## η2-AlCu (C2/m), +2.25% biaxial strain in the (001) plane
PBEsol results
atomic volume: 14.1 Å³/atom
expt.: unstrained AlCu (C2/m): volume = 14.03 Å³/atom (diffraction)

## 4H-germanium carbide, uniaxial [0001] strain of -3%
PBEsol results
static ε$_{r}$: 10.9

## B$_{3}$AlNP$_{3}$ (No. 38)
r²SCAN results
B$_{0}$: 165 GPa

## AuRh$_{7}$ (No. 225)
r2SCAN+rVV10 results
theoretical band gap E$_{g}$: 0.00 eV

## Sb$_{2}$SeO$_{6}$ (No. 68)
r²SCAN results
orientationally averaged effective hole mass (harmonic average): 1.335 mₑ
median ħω of optical transitions: 6.215 eV

## Ta3MoSe6Te2 (Pmm2)
r2SCAN+rVV10 results
D(E) averaged from about 0.4 eV below to about 0.4 eV above E$_{F}$: 0.571 states/eV per atom

## YPt$_{2}$Ge$_{2}$ (No. 129)
LDA results
D(E) averaged from about 0.2 eV below to about 0.2 eV above E$_{F}$: 0.550 states/eV per atom

## L12 ScPd3 (Pm-3m)
PBEsol results
D(E) averaged from about 0.4 eV below to about 0.4 eV above E$_{F}$: 0.703 states/eV per atom

## Pb$_{2}$Se$_{3}$ (No. 167), -0.5% isotropic strain within the (0001) plane
r2SCAN+rVV10 results
D(E) averaged from about 0.2 eV below to about 0.2 eV above E$_{F}$: 0.805 states/eV per atom
E(ε) − E(0): 0.239 meV per atom
⟨σ$_{∥}$⟩ (tension positive): -0.224 GPa

## C$_{3}$H$_{5}$N$_{9}$ (No. 2)
r2SCAN+D3(BJ)-ATM results
electron effective mass m*: 2.40 mₑ

## Mg2HgZnTe4 (R3m)
PBEsol results
electron effective mass m*: 0.07 mₑ

## mercury(I) fluoride (No. 186)
RPA@r2SCAN results
formation energy per atom: -0.82 eV per atom
expt.: HgF (I4/mmm): formation enthalpy = -242 kJ/mol